Computed values

TlV2O5 (thallium vanadium oxide) [#59] was studied in HSE06 hybrid DFT, where its calculated band gap equals 1.60 eV.
Within HSE06 hybrid DFT, cubic cesium strontium chloride is found to have a calculated band gap of 6.41 eV.
YHf2SbO8 [P1] was studied in DFT (PBEsol), where its calculated band gap equals 3.14 eV.
rock-salt barium oxide was studied in HSE06 hybrid DFT, where its calculated band gap equals 3.32 eV. In experiments on BaO (Fm-3m), the band gap is 4.0 eV (rocksalt).
(H3O)4K3Na(SO4)4 [#7] was studied in r²SCAN+rVV10, where its calculated band gap equals 5.77 eV.
Within HSE06 hybrid DFT, Na2CaHfO4 (sodium calcium hafnium oxide) [#12] is found to have a calculated band gap of 5.53 eV.
KCdBr3 (potassium cadmium bromide) [#148] was studied in HSE06 hybrid DFT, where its calculated band gap equals 4.32 eV.
La2LuScO6 [P21/c] was studied in DFT (PBE), where its calculated band gap equals 4.03 eV.
Within r²SCAN+U, distrontium cerate [#55] is found to have a calculated band gap of 2.71 eV.
Within HSE06 hybrid DFT, Cu4Mg5S7 (copper magnesium sulfide) [#164] is found to have a calculated band gap of 1.71 eV.
Within HSE06 hybrid DFT, FLiBe [#63] is found to have a calculated band gap of 10.34 eV.
Within r2SCAN meta-GGA, YbMn2Sb2 (ytterbium manganese antimonide) [#164] is found to have a calculated band gap of 0.00 eV. Experimentally, YbMn2Sb2 (P-3m1) has a band gap of 0.4 eV (single crystal, thermal activation of resistance).